First-principles data

[BEEF-vdW] Hf₂Co₃Ga (space group R3̄m) (remark: doubtful: it includes the strain energy of another functional's geometry): energy of formation = -0.40 eV/atom
[LDA] NiC₂O₄ (space group P2₁/c) (remark: doubtful: it includes the strain energy of another functional's geometry): energy of formation = -1.19 eV/atom; vs expt.: formation enthalpy = -857.1 kJ/mol (National Bureau of Standards tables' recommended value)
[r2SCAN+SOC] B19 TiPd (space group Pmma): density of states within about 0.2 eV of the Fermi level = 1.047 states/eV per atom, mean Fermi velocity = 3.203 10⁵ m/s
[SevenNet-l3i5 (machine-learned potential)] W3MoO12 (space group Pmm2), +1% biaxial strain in the (010) plane: energy relative to the unstrained cell = 1.951 meV/atom, mean in-plane stress, positive in tension = 2.110 GPa